Crystal, Space group, Case, Theory, Remark, Result, expt.
tetragonal Co3Ag3Sb2, P4mm, -, PET-OMat-S (machine-learned potential), -, atomic volume 16.7 Å³/atom, -
rock-salt InN, Fm-3m, -, DFT (PBE), -, Voigt–Reuss–Hill shear modulus 95.46 GPa; Young's modulus E in the Hill approximation 239.0 GPa; C11 252.0 GPa; C12 114.6 GPa; C44 119.0 GPa, -
GeHf2O6, C222, -1% biaxial strain in the (100) plane, DFT (r2SCAN), -, electron band mass 0.63 m₀, -
tetragonal Ta5Co11, P4mm, -, MACE-MPA-0 (machine-learned potential), -, C44 106.6 GPa; ν_H 0.335; longitudinal wave speed c_L in a polycrystal 4.994 km/s; transverse wave speed c_T in a polycrystalline solid 2.488 km/s; Debye temperature from elastic constants 355.6 K, -
Pb3GeSn2, Imm2, -, revTPSS, -, density of states within about 0.2 eV of the Fermi energy 0.248 states/eV per atom, -
InAlNSb, R3m, -, SevenNet-0 (machine-learned potential), -, lowest optical phonon frequency at Γ (imaginary shown as negative) 29.95 cm⁻¹, -
orthorhombic SiO2, P2_12_12_1, (100)-plane biaxial strain: -1.5%, DFT (PBE), -, strain energy 1.466 meV/atom; ⟨σ_∥⟩ (tension positive) -0.917 GPa, -
trigonal CoAl2, P-3m1, under an applied pressure of 2 GPa, EAM (force field), without LO-TO splitting, ω_max(Γ) 362 cm⁻¹, -
orthorhombic Lu2Mn3B2P4, Cmmm, -, DFT (PBE), -, magnetization M 0.28 Bohr magnetons per atom, -
HfWO5, I4mm, -, CHGNet 0.3.0 (machine-learned potential), -, atomic volume 19.5 Å³/atom, -
orthorhombic Co2NiRh2CuAl6, Pmm2, -, DFT (PBE), -, density of states within about 0.4 eV of the Fermi energy 0.361 states/eV per atom, -
layered Li2MnO3, C2/m, "under uniaxial strain of +1.6% in the [010] direction, other dimensions fixed", PBE+U, -, calculated smallest direct gap 2.847 eV, "unstrained Li2MnO3 (C2/m): band gap 2.17 eV (powder, diffuse reflectance)"
monoclinic TaPtTe4, P2/m, -, SevenNet-0 (machine-learned potential), doubtful: it includes the strain energy of another functional's geometry, formation energy -0.35 eV per atom, -
Mg4MnPt, C222, -, DFT (PBE), -, unit cell dimension a 5.369 Å; b 9.327 Å; lattice constant c 13.99 Å, -
α-GeTe, R3m, -, HSE06@PBE, -, calculated smallest direct gap 0.684 eV, -
tetragonal ordered Sc0.8In0.2N, I4/m, -, DFT (r2SCAN), -, electron band mass 0.52 m₀, -